DFT results

crystal, symmetry, method, volume [Å^3/atom], observed
PdNi2, Immm, DFT (PBEsol), 11.9, -
Sn3Si2GeO12, "P2, No. 3", rigid-ion Morse (force field), 17.2, -
MnP-type PdGe, -, DFT (PBEsol), 15.8, volume = 15.75 Å³/atom (diffraction)
Pb2TeS, "R-3m, No. 166", DFT (PBEsol), 29.3, -
FeNiC2O6, "R-3, No. 148", DFT (PBEsol), 9.1, -
MnZn, "Pm-3m, No. 221", PET-OMat-S (machine-learned potential), 13.6, volume = 14.47 Å³/atom (diffraction)
CdGeZn2Sn2O8, C2/m, SevenNet-0 (machine-learned potential), 13.4, -
matlockite-type SrFBr, P4/nmm, DFT (PBE), 22.9, -